Simulation summary

r2SCAN meta-GGA predicts that the tetragonal ThSbTe (0 0 1) surface in P4/nmm has a work function of 3.9 eV.
Boltzmann equation in r²SCAN+rVV10 predicts that monoclinic Sc3AsTe3 in P2_1/m (remark: without scattering by electrons) has a ratio of the best direction's lattice thermal conductivity to the worst's at 300 K by the Boltzmann equation in r2SCAN of 1.96, a lattice thermal conductivity in its worst direction at 300 K by the Boltzmann equation in r2SCAN of 3.29 W/(m K) and a mean lattice thermal conductivity in r2SCAN with dispersion forces at 300 K of 4.46 W/(m K).
DFT (PBEsol) gives orthorhombic Y3MgAl in Cmcm a volume of 26 Å³ per atom.
r²SCAN+U with the gap of HSE06, with independent particles gives brunogeierite (iron(II) orthogermanate) a film's extinction coefficient k at 365 nm of 0.07 and a film's refractive index n at 365 nm of 2.27.
HSE06 with spin-orbit coupling where it matters gives K2SnP2S6 in P-3 a mean electron mass of 0.33 electron masses.
HSE06 hybrid DFT predicts that trigonal ordered Sn0.5Ge0.5O2 in P3_121 has a calculated band gap of 4.3 eV.
HSE06 hybrid DFT predicts that xenotime yttrium(III) phosphate in I4_1/amd has an energy of formation of -3.2 eV per atom.
r²SCAN+U gives trirutile-type nickel(II) antimonate a largest atomic moment of 1.71 μB, a magnetisation of 0.00 T and a lead of parallel spins over the best other order of -6 meV per magnetic atom. In the lab, it shows an ordered moment of 1.6 μB (for Ni, 1.5 K, neutron powder diffraction).